| Formula | Space group | Case | Method | Remark | Calculated E_g [eV] | experimental value |
|---|---|---|---|---|---|---|
| monoclinic GeSn2N4 | #6 | - | GGA-PBE | - | 0.54 | - |
| MoWS2Se2 | - | 2D form, in-plane ε_xx = ε_yy = +0.8% | HSE | - | 2.17 | - |
| trigonal Sn2S3Se | #156 | at a pressure of 0.5 GPa | HSE06@PBE | - | 1.23 | - |
| zinc-blende CdSe | - | - | HSE | - | 1.09 | band gap 1.7 eV (zincblende, 300 K) |
| trigonal ZrLi2N2 | #164 | - | GW (G0W0@PBE) | - | 2.58 | - |
| tetragonal SnTiCa2O6 | #123 | - | GGA-PBEsol | - | 2.97 | - |
| rhombohedral Hg5Se2Te3 | #160 | - | PBE0 | - | 0.17 | - |
| hexagonal WSi2 | #191 | - | rSCAN | - | 0.00 | WSi2 (hexagonal, P6222): band gap 0.4 eV (film, thermal gap from intrinsic region above 800 K, metastable phase, sheet resistivity vs temperature) |
| Mn5FeSn2 | Amm2 | -2.4% biaxial strain in the (010) plane | GGA-PBE | - | 0.00 | - |
| trigonal InBN2 | #156 | at a pressure of 4 GPa | MS2 | - | 0.86 | - |
| ceria (CeO2) | #225 | +2% biaxial strain in (111), no Poisson relaxation | MS2 | - | 2.08 | unstrained CeO2 (fluorite, Fm-3m): band gap 3.2 eV (single crystal, UV-visible absorption) |
| rock-salt InN | Fm-3m | +1.5% shear strain between [110] and [001] | WC | - | 0.00 | unstrained InN (phase not stated): band gap 0.7 eV (typical value) |
| cubic perovskite SnSrO3 | - | - | PBE0@PBE | - | 3.51 | SnSrO3 (Pnma): band gap 4.0 eV (approximate value) |
| monoclinic TiHfPbCaO6 | #6 | at a pressure of 3 GPa | GGA-PBEsol | doubtful: the cells may differ in a second way, such as a distortion that only some of them made, so their differences needn't come from the stated change | 2.42 | - |
| MAX-phase V2CGe | - | lattice parameters set to Cr2CGe values | r²SCAN | - | 0.00 | unstrained V2CGe (MAX phase, P63/mmc): band gap 0 eV (a metal, no gap) |
| GeSe2 | - | sheet, on the lattice of HfSe2 | HSE | - | 0.72 | - |
| hexagonal InTe | #194 | - | HSE | - | 0.84 | InTe (P63/mmc): band gap 1.8 eV (film, 2 layers, scanning tunnelling spectroscopy) |
| tetragonal Pb2CaSrO6 | #121 | lattice parameters set to SrCaSn2O6 values | GGA-PBEsol | - | 0.63 | - |
| orthorhombic B2NP | #38 | - | LDA | - | 0.89 | - |
| monoclinic As3AlB2N6 | #8 | lattice parameters set to Ga3AlB2N6 values | GGA-PBEsol | - | 0.75 | - |
| Ga2SeS | - | 2D form | HSE06@PBE | - | 2.87 | - |
| orthorhombic ZrHfO4 | #59 | - | GW (G0W0@PBEsol) | - | 5.96 | - |
| 4H-SnS2 | #186 | (0001) plane strained biaxially by +1.6% | GW (G0W0@PBE) | - | 1.73 | unstrained SnS2 (4-layer polytype, P63mc): band gap 2.22 eV (optical absorption) |
| monoclinic SnNa4O3 | #9 | (100) plane strained biaxially by -0.8% | PBE0@PBE | - | 3.40 | - |
| Mn6Ga2CN | P4/mmm | -1.5% uniaxial strain along [001] | GGA-PBE | - | 0.00 | - |
| Li4CaN2 | I41/amd | +1.2% biaxial strain in the (001) plane | GGA-PBEsol | - | 1.34 | - |
| trigonal Hf4S7Se | #156 | (0001) plane strained biaxially by -2.25% | HSE06@PBE | - | 1.31 | - |
| trigonal Zr3STe5 | #156 | (0001) plane strained biaxially by -2% | LDA | - | 0.00 | - |
| gamma-Ge3N4 | - | - | HSE06@PBE | - | 3.35 | - |
| hexagonal Hg3AsSe4I | #186 | under +1.12% shear between [1-100] and [11-20] | HSE06@PBE | - | 1.87 | unstrained Hg3AsSe4I (P63mc): band gap 2.13 eV (optical absorption) |
| hexagonal TiHfB4 | #191 | uniaxial [0001] strain of +2.4% | LAK | - | 0.00 | - |
| monoclinic Cd2Ge2P3Cl3 | #12 | - | r²SCAN+D3(BJ) | - | 0.00 | - |